## NbCoGe2 (101) surface [No. 129], 13.5 Å thick
r2SCAN meta-GGA results
surface energy: 1.8 J/m²

## LiO [No. 136]
SCAN+rVV10 results
calculated band gap: 3.9 eV
experimental value: LiO (P63/mmc): optical gap = 3.0 eV (powder, 295 K, UV/Vis diffuse reflectance)

## AgCaF4 [No. 15], neutral silver vacancy defect, 24 atoms per supercell
HSEsol results
calculated widest gap near the Fermi level: 4.309 eV
calculated gap between filled and empty levels: 0.094 eV
net spin moment of the cell: 1 μB
largest spin moment on one atom: 0.339 μB

## SnGeSi10 [Pmm2], In substituting for Sn, 1 in 4
r2SCAN+rVV10 results
calculated gap between filled and empty levels: 0.000 eV

## NiCo7SiGe3 [No. 6], gallium replacing germanium (site 3 of 3), 1 in every 6 substituted
DFT (PBEsol) results
lattice constant a: 4.910 Å
lattice constant b: 3.749 Å
lattice constant c: 7.116 Å
mean distance from the doped site to its 10 nearest neighbours: 2.443 Å
change in volume per atom: -0.007 %

## TaMnTe2 [P21/c], sheet, 1 layer
r2SCAN+D3(BJ) results
remark: doubtful
magnetic moment: 0.7 μB per atom

## Nb2Ir2In [P4/mbm]
PET-OMat-S (machine-learned potential) results
shear modulus (Hill average): 56.79 GPa
Young's modulus (Hill average): 155.2 GPa
elastic constant C11: 233.1 GPa
elastic constant C12: 189.2 GPa
elastic constant C13: 141.1 GPa
elastic constant C33: 344.4 GPa

## AuTlBr4 [C2/m], sheet, 1 layer
r2SCAN+rVV10 results
ionization energy: 6.8 eV